DFT results

r2SCAN+D3(BJ) run on orthorhombic silicon(IV) selenide, under 1 GPa finished: lattice constant a = 5.793 Å, c lattice constant = 5.797 Å, calculated density = 3.932 g/cm^3, mean nearest-neighbour (NN) spacing = 2.276 Å, shortest Si–neighbor distance in the first coordination shell = 2.276 Å, distance from Si to its farthest first-shell neighbor = 2.276 Å [expt.: SiSe2 (Ibam): a = 6.003 Å (quoted from Pearson's Handbook, on the paper's own axes); SiSe2 (Ibam) at ambient pressure: density = 3.65 g/cm³]
optB86b-vdW run on Be2Cd3STe4 in Imm2, no. 44 finished: average electron effective mass = 0.13 m_0
PBEsol run on Cr2MoIr6Zn3 in Cmmm finished: N(E) within ~0.4 eV of EF = 0.633 states/eV per atom, Voigt–Reuss–Hill shear modulus = 131.1 GPa, aggregate Young's modulus Y (VRH) = 337.8 GPa, highest Gamma-point phonon wavenumber of the calculated cell = 278.9 cm-1, E_mix (ref. MoIr2Zn and CrIr2Zn, both P4/mmm) = 6.941 meV/atom, Poisson's ratio (Voigt–Reuss–Hill average) = 0.288
LAK run on V4GaC2As in P-6m2, no. 187 finished: N(E) within ~0.2 eV of EF = 0.523 states/eV per atom
r2SCAN run on LuAuF6 in R-3, no. 148 (remark: doubtful: it relaxed to a cell whose proportions differ from the given one's by over 8%) finished: ΔEf = -2.53 eV atom⁻¹
HISS run on NaAgAl2S4 in I-4, no. 82, ε_biax = -2% in the (001) plane finished: calculated minimum direct band gap = 4.533 eV, E_strain = 2.761 meV/atom, half-trace of the in-plane stress tensor (compression negative) = -1.023 GPa
HSE06 run on RbCsMgBrCl3 in I4mm, no. 107 finished: volume = 32.1 Å^3/atom
optB86b-vdW run on InGeSbSe4 in R3m, no. 160 finished: volume = 25.2 Å^3/atom
AFQMC run on wurtzite MgO in P63mc finished: cohesive energy of the solid = 5.086 eV atom⁻¹ [expt.: MgO (Fm-3m): cohesive energy = 238.9 kcal/mol (enthalpy of atomisation at 298 K)]
PBEsol run on ZnAlPO in Pca2_1, no. 29 finished: volume = 15.4 Å^3/atom
MS2 run on β-Ti3Au in Pm-3n, no. 223 finished: N(E) within ~0.2 eV of EF = 0.935 states/eV per atom
PBEsol run on A15 Ta3Pt finished: Poisson's ratio (Voigt–Reuss–Hill average) = 0.317, polycrystalline longitudinal sound velocity = 4.568 km/s, transverse sound velocity vt of the polycrystalline aggregate = 2.367 km/s, ΘD (elastic) = 307.2 K